DFT results

According to optB88-vdW, monoclinic KTlTeSe4 (Cm) (+2.4% equibiaxial strain in (001), other strain components zero) has a calculated Eg^dir of 0.914 eV.
At the DD-r2SCANH level, Na2TlPO4 (I-42m) shows a calculated Eg^dir of 6.095 eV.
According to HSE06, tetragonal SrIrRhB2 (I-4m2) has an electronic DOS in a window of about ±0.2 eV centered on the Fermi energy of 0.052 states/eV per atom.
According to PET-OMAD-S (machine-learned potential), orthorhombic copper(III) oxide (Cu2O3) (Fdd2) (remark: without LO-TO splitting) has a highest optical phonon frequency at Γ of 617 1/cm.
According to PBEsol, AlB2N3 (P3m1) (+0.5% uniaxial strain along [11-20]) has a mean atomic volume of 7.4 Å³/atom.
According to vdW-DF-cx, rhombohedral CaY2TiO6 (R3) (remark: doubtful: it includes the strain energy of another functional's geometry) has a formation energy from the elements of -3.59 eV atom⁻¹.
According to r²SCAN, Cs2CoS2F (P-3m1) (+2.25% uniaxial strain along [0001], other dimensions held) has a lowest q = 0 optical phonon frequency ν_opt (minus sign if imaginary) of 45.76 1/cm, a one-third of the trace of the high-frequency dielectric tensor of 6.758 and an orientationally averaged refractive index in the long-wavelength limit of 2.599.
At the PBEsol+DMFT level, rhombohedral vanadium disulfide (VS2) (R-3m) ((0001)-plane biaxial strain: +0.8%) shows a largest long-lived d-shell local moment in the paramagnetic state of 0.399 μ_B, a largest instantaneous d-shell moment m_inst of 1.825 μ_B and a quasiparticle mass enhancement 1/Z of 1.404.
According to PET-OMat-S (machine-learned potential), tetragonal TaRhZn2 (P4mm) has a lowest q = 0 optical phonon frequency ν_opt (minus sign if imaginary) of 115.7 1/cm.
At the SOGGA level, Li3TaS4 (P-43m) shows a formation energy from the elements of -1.09 eV atom⁻¹.
According to r²SCAN, ZnSc2ZrN4 (I-4) has an electron effective mass of 5.27 m0.
At the rSCAN level, fluorite-type lutetium dihydride (shear strain of +3% between the [001] and [110] directions) shows an electronic DOS in a window of about ±0.2 eV centered on the Fermi energy of 0.181 states/eV per atom, an average Fermi velocity of 7.681 10⁵ m/s, a strain-induced change in total energy of 2.470 meV atom⁻¹ and a τ of 2.555 GPa.
According to HSE06, Mg2Pb4S3Se3 (Cm) has a mean atomic volume of 24.9 Å³/atom.
At the PBEsol level, monoclinic InAl3Ga2N6 (Cm) shows a one-third of the trace of the high-frequency dielectric tensor of 5.466 and an orientationally averaged refractive index in the long-wavelength limit of 2.338.
In the lab, CuSbS2 (Pnma) shows a band gap of 1.5 eV (direct, p-type). At the DD-r2SCANH level, chalcostibite copper antimony disulfide (ε_[100] = +1.5%, uniaxial) shows a calculated band gap Eg of 1.45 eV.
According to HISS, ScZrS (P4/nmm) has a calculated band gap Eg of 0.00 eV.
At the mBJ level, monoclinic MgAs2O6 (C2/m) shows a calculated Eg^dir of 4.816 eV.
According to LAK, CaScCu2Al2 (P-3m1) has a formation energy from the elements of -0.33 eV atom⁻¹.
According to HISS, orthorhombic HfZr2Ga3Al6 (Fmmm) has a calculated band gap Eg of 0.00 eV.
According to LDA, tetragonal NiNbAl2 (P4/mmm) has a mean atomic volume of 13.8 Å³/atom.
At the PET-OMat-S (machine-learned potential) level, Fe2NiPd (Cmmm) (on the lattice of Fe2PtPd) shows a lowest q = 0 optical phonon frequency ν_opt (minus sign if imaginary) of 99.31 1/cm.
According to WC, MgSnAsP (I212121) (remark: doubtful: it includes the strain energy of another functional's geometry) has a formation energy from the elements of -0.29 eV atom⁻¹.
According to r²SCAN, rhombohedral Sc4Ga3N7 (R3m) has a formation energy from the elements of -1.30 eV atom⁻¹.
According to LDA, rhombohedral In4AlAs4Sb (R3m) (shear strain of +2.25% between the [1-100] and [11-20] directions) has a strain-induced change in total energy of 1.377 meV atom⁻¹ and a τ of 0.713 GPa.
According to PBEsol, monoclinic Sr2Sb2O2S3 (C2/m) ((001)-plane biaxial strain: +1.2%) has a lowest q = 0 optical phonon frequency ν_opt (minus sign if imaginary) of -37.22 1/cm.
At the optB86b-vdW level, Ta2Si (I4/mcm) (-1.2% biaxial strain in the (110) plane) shows an electronic DOS in a window of about ±0.2 eV centered on the Fermi energy of 0.550 states/eV per atom.
According to r²SCAN, Mg2Sc2Cu (I4/mmm) (-1.5% uniaxial strain along [100], other dimensions held) has an average nearest-neighbor distance ⟨dNN⟩ of 2.892 Å, a distance from magnesium to the closest atom in its first coordination shell of 3.063 Å and a longest center-to-vertex distance in the Mg coordination polyhedron of 3.278 Å.
At the HISS level, trigonal CdHfN2 (P3m1) shows an elastic Debye temperature θD of 388.4 K.
At the HSE06 level, tetragonal MgAg2GeSe4 (I-4) (ε_[100] = +0.8%, uniaxial) shows a mean atomic volume of 26.1 Å³/atom.
Measurements on MgB2 (P6/mmm) find a shear modulus of 115.6 GPa (polycrystal, 295 K, resonant ultrasound spectroscopy) and a Young's modulus of 273.5 GPa (ceramic, resonant ultrasound spectroscopy). At the PBEsol level, AlB2-type MgB2 (P6/mmm) shows an electronic DOS in a window of about ±0.2 eV centered on the Fermi energy of 0.232 states/eV per atom, an average Fermi velocity of 8.521 10⁵ m/s, a GH of 123.6 GPa, an E_Hill of 291.9 GPa, a C11 of 431.5 GPa and a C12 of 70.08 GPa.
According to PBEsol, monoclinic Au2HfCl2Br4 (C2/m) has an electron effective mass of 0.40 m0.
At the r2SCAN+D3(BJ)-ATM level, tetragonal MgScGe2 (P4/mmm) (remark: doubtful) shows an average Fermi velocity of 7.059 10⁵ m/s.